{"formula": "LiNbO3-type lithium tantalate", "case": "neutral vacancy on the lithium sublattice (V_Li), 40-atom cell, from the pure elements", "xc": "PET-OMat-S+D3(BJ) (machine-learned potential)", "E_f [eV]": 4.4}
{"formula": "orthorhombic Au₂O₃ (gold(III) oxide)", "sg": "Fdd2, No. 43", "case": "(010) face, 12.8 Å film", "xc": "HSE06@PBE", "remark": "doubtful: the step to a band edge, which was taken from another method's bands, may not hold here", "computed E_g [eV]": 1.2}
{"formula": "cubic ZnMg₃O₄", "sg": "Pm-3m, No. 221", "xc": "MACE-MPA-0 (machine-learned potential)", "V/N [A^3/atom]": 10}
{"formula": "TaW", "sg": "Cmmm", "case": "(100) surface, 6.5 Å film", "xc": "EAM (force field)", "surface energy σ [J/m^2]": 2.7}
{"formula": "tetragonal NaLuSSe", "sg": "I4₁md, No. 109", "case": "(100) face, 11.2 Å film", "xc": "DFT-r2SCAN", "VBM depth below vacuum [eV]": 5.3}
{"formula": "hexagonal Rh₃W", "sg": "P6₃/mmc, No. 194", "case": "(0001) face, 6.6 Å film", "xc": "DFT-PBE", "surface energy σ [J/m^2]": 2.4}
{"formula": "rhombohedral Sn₂LiAs₂", "sg": "R-3m, No. 166", "case": "(11-20) face, 4.0 Å film", "xc": "DFT-r2SCAN", "density of electronic states g(E) within roughly 0.2 eV on either side of the Fermi level [states/eV per atom]": 0.246}
{"formula": "hexagonal ZrHf", "sg": "P-6m2, No. 187", "xc": "DFT-r2SCAN", "density of electronic states g(E) within roughly 0.2 eV on either side of the Fermi level [states/eV per atom]": 0.743, "mean Fermi velocity ⟨v_F⟩ [10⁵ m/s]": 3.685}
{"formula": "rhombohedral Zn₅S₃Se₂", "sg": "R3m, No. 160", "case": "(11-20) face, 7.7 Å film", "xc": "PBE+D3", "remark": "doubtful: it includes the strain energy of another functional's geometry", "surface energy σ [J/m^2]": 0.7}
{"formula": "tetragonal Os₂CsO₆", "sg": "I4₁/amd, No. 141", "xc": "DFT-r2SCAN", "a [Å]": 7.178, "unit-cell edge length c [Å]": 10.15}
{"formula": "monoclinic In₂PdAg₅Au₂", "sg": "Pm, No. 6", "xc": "SevenNet-l3i5 (machine-learned potential)", "V/N [A^3/atom]": 19}
{"formula": "orthorhombic NbTaAsP", "sg": "Imm2, No. 44", "case": "(010) face, 6.8 Å film", "xc": "DFT-r2SCAN", "density of electronic states g(E) within roughly 0.2 eV on either side of the Fermi level [states/eV per atom]": 0.553}
{"formula": "orthorhombic PbSn₂Si", "sg": "Pmm2, No. 25", "case": "substitutional indium impurity at the tin site (In_Sn) (next to 2 Pb and 2 Sn), 25% In", "xc": "PBEsol+D3(BJ)", "density of electronic states g(E) within roughly 0.4 eV on either side of the Fermi level [states/eV per atom]": 0.258}
{"formula": "monoclinic Al₃In₃As₂Sb₄", "sg": "Cm, No. 8", "xc": "DFT-PBE", "mean As–neighbor distance (4 nearest neighbors) [Å]": 2.631}
{"formula": "monoclinic GaBAl₆N₈", "sg": "Pm, No. 6", "xc": "PET-OMAD-S (machine-learned potential)", "heat of formation [eV atom⁻¹]": -1.2}
{"formula": "tetragonal Ti₂ZrHfN₄", "sg": "I-4m2, No. 119", "case": "substitutional molybdenum impurity at the titanium site (Mo_Ti) (site 1 of 2), 1 in 8", "xc": "DFT-PBEsol", "substitution energy [eV]": 2.9}
{"formula": "orthorhombic Co₃Fe", "sg": "Pmmm, No. 47", "case": "(110) face, 4.0 Å film", "xc": "DFT-PBEsol", "total magnetic moment per atom [μB per atom]": 1.9}
{"formula": "cubic zinc telluride", "case": "(110) face, 10.7 Å film", "xc": "DFT-HSE06", "VBM depth below vacuum [eV]": 5.6, "measured": "ionisation energy = 5.76 eV ((110) face)"}
{"formula": "monoclinic Pt₂Sn₂S₇Se", "sg": "Cm, No. 8", "case": "2D form, 1 layer", "xc": "PBE+D3(BJ)", "hole effective mass (harmonic mean over directions) [mₑ]": 0.605}
{"formula": "orthorhombic PtZrSi", "sg": "Pnma, No. 62", "case": "(001) face, 3.8 Å film", "xc": "DFT-r2SCAN", "remark": "doubtful: it includes the strain energy of another functional's geometry", "surface energy σ [J/m^2]": 2.2}
{"formula": "SiGe7", "sg": "P-43m", "xc": "DFT-PBE", "V/N [A^3/atom]": 24}
{"formula": "L12 Ni₃Pt", "case": "(111) face, 8.4 Å film", "xc": "DFT-PBEsol", "total magnetic moment per atom [μB per atom]": 0.7}
{"formula": "orthorhombic In₂SeS", "sg": "Pmn2₁, No. 31", "case": "(100) face, 6.1 Å film", "xc": "DFT (LDA)", "CBM depth below vacuum [eV]": 4.8}
{"formula": "rhombohedral ZnSiCl₆", "sg": "R-3, No. 148", "case": "neutral vacancy on the zinc sublattice (V_Zn), 32-atom cell", "xc": "DFT (LDA)", "net magnetic moment of the simulation cell (spin only) [μ_B]": 1.979, "largest single-site spin moment (m_max) [μ_B]": 0.149}